Pb2ZrTiO6 (P4/mmm, #123) by DFT-PBEsol -> elastic constant C13 106.6 GPa, elastic constant C33 315.4 GPa, elastic constant C44 78.34 GPa
Sc2I3Br3 (R3, #146) by PBE+D3(BJ) -> elastic constant C13 3.55 GPa, elastic constant C33 21.40 GPa, elastic constant C44 5.25 GPa, Poisson's ratio (Hill average) 0.231
TaNbC2 (P4/mmm) by RPBE -> elastic constant C13 147.3 GPa, elastic constant C33 631.1 GPa, elastic constant C44 166.2 GPa, Poisson's ratio (Hill average) 0.237, longitudinal speed of sound in a polycrystal 7.227 km/s, transverse speed of sound in a polycrystal 4.240 km/s
Al2AsSb (R3m, #160) by optB88-vdW -> elastic constant C13 26.60 GPa, elastic constant C33 116.6 GPa, elastic constant C44 30.83 GPa, Poisson's ratio (Hill average) 0.241, Vickers hardness (empirical estimate) 5.241 GPa, longitudinal speed of sound in a polycrystal 5.127 km/s
Li5Cl4Br (R-3m) by DFT-PBE -> elastic constant C13 14.19 GPa, elastic constant C33 62.31 GPa, elastic constant C44 19.75 GPa, Poisson's ratio (Hill average) 0.217, longitudinal speed of sound in a polycrystal 4.978 km/s, transverse speed of sound in a polycrystal 2.991 km/s
HfMoN2 (P-6m2, #187) by DFT-PBE -> elastic constant C13 151.9 GPa, elastic constant C33 618.8 GPa, elastic constant C44 172.9 GPa, Poisson's ratio (Hill average) 0.240, longitudinal speed of sound in a polycrystal 6.818 km/s, transverse speed of sound in a polycrystal 3.988 km/s
Lu2ScAlO6 (P4/mmm, #123) by DFT-PBEsol -> elastic constant C13 88.94 GPa, elastic constant C33 397.9 GPa, elastic constant C44 82.81 GPa, Poisson's ratio (Hill average) 0.264, longitudinal speed of sound in a polycrystal 6.595 km/s, transverse speed of sound in a polycrystal 3.733 km/s
LiAlTe2 (I-42d) by DFT-PBEsol -> elastic constant C13 26.34 GPa, elastic constant C33 40.73 GPa, elastic constant C44 18.74 GPa, Poisson's ratio (Hill average) 0.317, longitudinal speed of sound in a polycrystal 3.377 km/s, transverse speed of sound in a polycrystal 1.750 km/s
ScYAl2O6 (P4/mmm, #123) by DFT-PBEsol -> elastic constant C13 118.0 GPa, elastic constant C33 410.1 GPa, elastic constant C44 129.0 GPa
ZrTiN2 (P4/mmm, #123) by optB88-vdW -> elastic constant C13 112.6 GPa, elastic constant C33 552.0 GPa, elastic constant C44 132.9 GPa, Poisson's ratio (Hill average) 0.238, longitudinal speed of sound in a polycrystal 8.689 km/s, transverse speed of sound in a polycrystal 5.094 km/s
SnSeTe (P3m1, #156), fixed PtSeTe cell by r²SCAN+rVV10 -> elastic constant C13 130.9 GPa, elastic constant C33 144.4 GPa, elastic constant C44 26.44 GPa, Poisson's ratio (Hill average) 0.453, longitudinal speed of sound in a polycrystal 4.343 km/s, transverse speed of sound in a polycrystal 1.272 km/s
Al3SbAs2 (P3m1, #156) by DFT-PBEsol -> elastic constant C13 34.37 GPa, elastic constant C33 127.2 GPa, elastic constant C44 30.43 GPa
WP (P-6m2, #187) by DFT (LDA) -> elastic constant C13 192.5 GPa, elastic constant C33 562.4 GPa, elastic constant C44 194.7 GPa, Poisson's ratio (Hill average) 0.255, longitudinal speed of sound in a polycrystal 6.128 km/s, transverse speed of sound in a polycrystal 3.514 km/s
Al2GaN3 (I4/mmm, #139) by DFT-PBEsol -> elastic constant C13 173.1 GPa, elastic constant C33 410.2 GPa, elastic constant C44 270.1 GPa, Poisson's ratio (Hill average) 0.193, longitudinal speed of sound in a polycrystal 9.862 km/s, transverse speed of sound in a polycrystal 6.083 km/s
GaBAsSb (R3m) by DFT-PBE -> elastic constant C13 27.81 GPa, elastic constant C33 175.6 GPa, elastic constant C44 46.93 GPa, Poisson's ratio (Hill average) 0.201, Vickers hardness (empirical estimate) 8.361 GPa, longitudinal speed of sound in a polycrystal 5.206 km/s
B4N3P (P-6m2, #187) by DFT (LDA) -> elastic constant C13 -0.39 GPa, elastic constant C33 29.83 GPa, elastic constant C44 5.54 GPa
LiTiO2 (P4/mmm, #123) by vdW-DF -> elastic constant C13 71.01 GPa, elastic constant C33 525.7 GPa, elastic constant C44 129.3 GPa, Poisson's ratio (Hill average) 0.233, longitudinal speed of sound in a polycrystal 9.036 km/s, transverse speed of sound in a polycrystal 5.331 km/s
wurtzite GaP (P63mc) by WC -> elastic constant C13 40.70 GPa, elastic constant C33 185.6 GPa, elastic constant C44 40.39 GPa, Poisson's ratio (Hill average) 0.260, Vickers hardness (empirical estimate) 7.493 GPa, longitudinal speed of sound in a polycrystal 6.142 km/s; vs experiment: GaP (F-43m): Knoop hardness 945 kgf/mm² (300 K), longitudinal speed of sound 6.32 km/s (298 K); GaP (zincblende, F-43m): Poisson's ratio 0.307
Sc2Ge2Te5 (P-3m1) by rVV10 -> elastic constant C13 20.44 GPa, elastic constant C33 54.78 GPa, elastic constant C44 16.91 GPa
Sc3In2N5 (I4/mmm, #139) by DFT-PBE -> elastic constant C13 118.6 GPa, elastic constant C33 287.3 GPa, elastic constant C44 131.0 GPa, Poisson's ratio (Hill average) 0.233, longitudinal speed of sound in a polycrystal 7.537 km/s, transverse speed of sound in a polycrystal 4.448 km/s
NaBiZr2O6 (R3, #146) by DFT-PBEsol -> elastic constant C13 66.54 GPa, elastic constant C33 162.5 GPa, elastic constant C44 60.99 GPa, Poisson's ratio (Hill average) 0.272, longitudinal speed of sound in a polycrystal 5.603 km/s, transverse speed of sound in a polycrystal 3.134 km/s
Li7VO6 (R3, #146) by DFT-PBEsol -> elastic constant C13 62.70 GPa, elastic constant C33 171.2 GPa, elastic constant C44 72.54 GPa, Poisson's ratio (Hill average) 0.279, longitudinal speed of sound in a polycrystal 7.881 km/s, transverse speed of sound in a polycrystal 4.365 km/s
InAlO3 (R3c, #161) by DFT-PBEsol -> elastic constant C13 92.35 GPa, elastic constant C33 250.9 GPa, elastic constant C44 93.60 GPa
Ge3Si7 (R3m, #160) by GFN1-xTB (tight binding) -> elastic constant C13 45.25 GPa, elastic constant C33 151.5 GPa, elastic constant C44 37.98 GPa, Poisson's ratio (Hill average) 0.275, Vickers hardness (empirical estimate) 6.467 GPa, longitudinal speed of sound in a polycrystal 6.725 km/s
Al3PAs2 (I-4m2, #119) by DFT-PBE -> elastic constant C13 52.86 GPa, elastic constant C33 110.4 GPa, elastic constant C44 54.00 GPa, Poisson's ratio (Hill average) 0.256, Vickers hardness (empirical estimate) 6.362 GPa, longitudinal speed of sound in a polycrystal 6.330 km/s
Ca2AlTaO6 (P4/mmm, #123) by DFT-PBE -> elastic constant C13 93.59 GPa, elastic constant C33 292.1 GPa, elastic constant C44 82.06 GPa
V2SiC (P4/mmm) by DFT-PBE -> elastic constant C13 78.21 GPa, elastic constant C33 394.3 GPa, elastic constant C44 51.77 GPa, Poisson's ratio (Hill average) 0.296, longitudinal speed of sound in a polycrystal 7.830 km/s, transverse speed of sound in a polycrystal 4.218 km/s
YSc2Al2N5 (R-3m, #166) by DFT-PBEsol -> elastic constant C13 97.40 GPa, elastic constant C33 458.6 GPa, elastic constant C44 128.8 GPa, Poisson's ratio (Hill average) 0.240, longitudinal speed of sound in a polycrystal 9.110 km/s, transverse speed of sound in a polycrystal 5.329 km/s
CdZn3S2Se2 (P3m1, #156) by DFT-PBE -> elastic constant C13 35.19 GPa, elastic constant C33 113.5 GPa, elastic constant C44 20.68 GPa, Poisson's ratio (Hill average) 0.313, longitudinal speed of sound in a polycrystal 4.359 km/s, transverse speed of sound in a polycrystal 2.275 km/s
Ag2AlGaSe4 (I-4, #82) by PBEsol+D3(BJ) -> elastic constant C13 59.24 GPa, elastic constant C33 74.99 GPa, elastic constant C44 9.15 GPa
chalcopyrite MgSiN2 by DFT-PBEsol -> elastic constant C13 155.2 GPa, elastic constant C33 193.9 GPa, elastic constant C44 168.1 GPa, Poisson's ratio (Hill average) 0.272, longitudinal speed of sound in a polycrystal 9.874 km/s, transverse speed of sound in a polycrystal 5.526 km/s; vs experiment: MgSiN2 (Pna21): Poisson's ratio 0.246 (powder), longitudinal speed of sound 10.33 km/s (polycrystal), transverse speed of sound 5.99 km/s (polycrystal)
W2CSi (P-6m2, #187) by DFT-PBEsol -> elastic constant C13 206.8 GPa, elastic constant C33 594.4 GPa, elastic constant C44 238.6 GPa, Poisson's ratio (Hill average) 0.252, longitudinal speed of sound in a polycrystal 6.281 km/s, transverse speed of sound in a polycrystal 3.615 km/s